## barium zirconium nitride (BaZrN2) (R-3m)
r2SCAN results
calculated band gap: 0.00 eV
measured: BaZrN2 (P4/nmm): band gap 1.97 eV (polycrystal, optical absorption edge)

## lead magnesium tin telluride (Pb2MgSnTe4) (R3m), +2% biaxial strain in the (11-20) plane
optB86b-vdW results
calculated band gap: 0.48 eV

## Na3BiS4 (I-42m), on the lattice of Ag3BiS4
PBEsol results
calculated band gap: 1.45 eV

## Cd2Zn3S4Se (Imm2)
HSE06 results
calculated band gap: 2.35 eV

## CdZnPb2As4 (I-4), on the lattice of MgZnPb2As4
PBEsol+D3(BJ) results
calculated band gap: 0.00 eV

## InAl3Sb2P2 (P3m1)
HSE06 results
calculated band gap: 0.82 eV

## NaLiAu2Pb2Te4 (P2), -3% uniaxial strain along [100], other dimensions held
HSE06 results
calculated band gap: 1.18 eV

## barium lanthanum niobium oxide (Ba2LaNbO6) (I4/m), +1.6% uniaxial strain along [100], other dimensions held
WC results
calculated band gap: 3.02 eV

## YBrCl2 (P1)
r2SCAN0 results
calculated band gap: 6.40 eV

## silver platinum arsenide (AgPtAs) (F-43m)
r2SCAN results
calculated band gap: 0.00 eV

## KTaO3 (Pm-3m), +2.4% uniaxial strain along [001]
PBEsol0 results
calculated band gap: 4.15 eV
measured: unstrained KTaO3 (Pm-3m): band gap 3.55 eV (295 K, spectroscopic ellipsometry)

## Zn2Cd2SeS2Te (Cm)
SOGGA results
calculated band gap: 0.44 eV